DFT results

With CHGNet 0.3.0+D3(BJ) (machine-learned potential), we obtain for Ba3Lu4O9 [R3] a V/N of 16.0 Å³/atom. In the lab, Ba3Lu4O9 (R3) shows a volume of 16.24 Å³/atom (diffraction).